Calculated properties

1. zircon-type yttrium orthoarsenate (space group No. 141): r2SCAN, at 300 K with vibrations phonon-corrected volume V at 300 K from the r2SCAN meta-GGA 13.20 Å³/atom; vs experimental value: volume = 12.40 Å³/atom (diffraction)
2. ScZr₅N₆ (space group No. 12): r2SCAN average volume per atom 11.9 Å³/atom
3. Ba₃Cr₂S₆ (space group No. 167): r2SCAN pressure coefficient of the highest zone-center phonon frequency 5.08 cm⁻¹ per GPa, −∂ln ω/∂ln V of the highest-frequency phonon at Γ 0.91, Raman pressure coefficient ∂ω/∂p (highest-frequency Raman line) 5.08 cm⁻¹ per GPa, min. mode Gruneisen parameter at Γ (wavenumbers over 50 cm⁻¹) 0.64, bulk modulus under hydrostatic pressure 58 GPa, maximum phonon frequency ω_max at the Gamma point (no NAC) 325 cm^-1
4. BaTb2Te4 (space group Pnma): r2SCAN LTC in the direction of easiest heat flow at 300 K from the phonon Boltzmann equation at the r2SCAN level 2.15 W/(m K)
5. Ga3AlN4 (space group Pm): HSE06 lattice thermal conductivity along the most conductive direction at 300 K from the Boltzmann transport equation with HSE06 167.63 W/(m K)
6. V₅Si₃N (space group No. 193): r2SCAN ρ_calc 5.52 g cm⁻³, E_compound − E_competing phases 33 meV/atom, E_coh 5.46 eV/atom, N(E_F) 0.65 per eV per atom
7. MoCr₂ (space group No. 227): r2SCAN+rVV10 shear modulus 62 GPa, Young's modulus E 174 GPa
8. Ba4Sr8Ca (space group R-3m): r2SCAN+rVV10 B_0 11 GPa
9. AgIn₅Te₈ (space group No. 111): Boltzmann equation in r2SCAN off-diagonal share of the lattice thermal conductivity at 300 K from r2SCAN Boltzmann transport 4.24 %, ratio of largest to smallest principal lattice thermal conductivity at 300 K from the phonon Boltzmann equation at the r²SCAN level 1.90, worst-direction phonon thermal conductivity k_ph at 300 K (Boltzmann transport, r2SCAN) 1.20 W/(m K), average frequency-normalised phonon broadening at 300 K at the r2SCAN level 1.6 %, lattice thermal conductivity (κ_xx + κ_yy + κ_zz)/3 at 300 K in r2SCAN 1.91 W/(m K); vs experimental value: thermal conductivity = 1.08 W/(m K) (polycrystal, 295 K, laser flash)
10. MnPt₁₂In₃ (space group No. 123): r2SCAN formation energy per atom -0.45 eV/atom
11. δ-tungsten mononitride: r2SCAN average volume per atom 10.2 Å³/atom; vs experimental value: volume = 10.23 Å³/atom (diffraction)
12. anhydrite (anhydrous calcium sulfate): r2SCAN+rVV10 B_0 73 GPa; vs experimental value: bulk modulus = 52.2 GPa (orthorhombic, single crystal, 298 K, Reuss value from single-crystal elastic constants)
13. Li5Fe5Cr2O12 (space group C2): r2SCAN+U (remark: without LO-TO splitting) maximum zone-center phonon frequency (no LO-TO splitting) 636 cm^-1
14. AlTi₂O₅ (space group No. 12): r2SCAN shear modulus 73 GPa, Young's modulus E 195 GPa
15. C3A (space group No. 148): r2SCAN+rVV10 ρ_calc 3.02 g cm⁻³, E_compound − E_competing phases 65 meV/atom, E_coh 6.12 eV/atom; vs experimental value: Ca3Al2O6 (cubic, Pa-3): density = 3 g/cm³ (theoretical)
16. Al4GeO8 (space group C2/m): r2SCAN shear modulus 109 GPa, Young's modulus E 276 GPa
17. Ag₃Al (space group No. 146): anisotropic Eliashberg theory in r2SCAN anisotropic Eliashberg T_c (r2SCAN) 0.0 K
18. Ag₆RhF₁₂ (space group No. 148): r2SCAN (remark: the magnetic order is undecided) magnetic moment per atom 0.16 μ_B/atom
19. Y2AgAl3 (space group Cm): PBEsol average volume per atom 20.8 Å³/atom
20. HoGaO3 (space group Pnma): HSE06 (remark: 4f levels left out) computed lowest direct bandgap 5.92 eV
21. IrAl₅ (space group No. 140), wavelength: 633, thickness: 10: r2SCAN yellowness (b*) 1, metric chroma (C*) 1, total solar absorptance of a smooth, flat surface 48 %, T_vis (daylight, 10 nm thick film) 18 %, photon-energy span of the hyperbolic band 0.00 eV, ΔR between polarizations at 633 nm 8 points
22. hcp Sc (space group P63/mmc): r2SCAN magnetic moment per atom 0.68 μ_B/atom
23. Ba₄PbBi₃O₁₂ (space group No. 2), start: r²SCAN: G0W0@r2SCAN G0W0 quasiparticle weight at the Fermi level (r2SCAN starting point) 0.663, band narrowing at E_F from r2SCAN to G0W0 -11 %, width of the occupied bands in r²SCAN-based single-shot GW 13.77 eV
24. Zn₃AlO₄ (space group No. 121): r2SCAN computed electronic band gap 0.00 eV